Q: What does PBE give for ZrAl3-type MnPd₃ (spins alternating (100) planes)?
A: The calculated bandgap energy is 0.0 eV.

As measured, SiO2 (P42/mnm) at ambient pressure has a = 4.179, c = 2.665 Å (powder). As measured, SiO2 (stishovite, P42/mnm) at ambient pressure has a density of 4.28 g/cm³ (calculated from X-ray cell).
Task: estimate the PBEsol result for stishovite (SiO2) (P42/mnm) (at 4 GPa).
Answer: cell length a 4.172 Å, c 2.676 Å, mass per unit volume 4.285 g/cc, ⟨dNN⟩ 1.763 Å, smallest first-neighbour distance of oxygen 1.763 Å and distance from O to its farthest first-shell neighbor 1.802 Å